Calculated properties

Al2TaNbO8 [Pnc2], -0.75% biaxial strain in the (100) plane
functional: PBEsol
remark: doubtful
electron band mass: 1.27 m_0

NbTa₂TiO₈ [Cmmm]
functional: PBEsol
N(E) within ~0.4 eV of E_F: 0.540 states/eV per atom

LaYTi2O6 [P4/mmm]
functional: PBE
N(E) within ~0.2 eV of E_F: 0.373 states/eV per atom

InAgLi₂ [F4̄3m]
functional: LDA
volume: 16.3 Å3/atom
measured: volume = 17.74 Å³/atom (diffraction)

Hg₂GeSe₄ [I4̄], (100) biaxial strain, ε = +0.5%
functional: CHGNet 0.3.0+D3(BJ) (machine-learned potential)
E_strain: 0.108 meV atom⁻¹
average in-plane normal stress (+ tensile, − compressive): 0.122 GPa

AsTe [Fm3̄m], +2.4% strain applied along the [111] axis
functional: r2SCAN
volume: 25.8 Å3/atom

NaCl-type AgCl, sheared by +4.5% between the [001] and [110] axes
functional: PBEsol
E_strain: 0.597 meV atom⁻¹
shear stress σ_s: 0.212 GPa

HfSSe [P3m1], P3m1 ordering, 50% unlike pairs
functional: PBE+D3(BJ)
E_rel (reference: P3m1 ordering, 25% unlike pairs): -2.604 meV atom⁻¹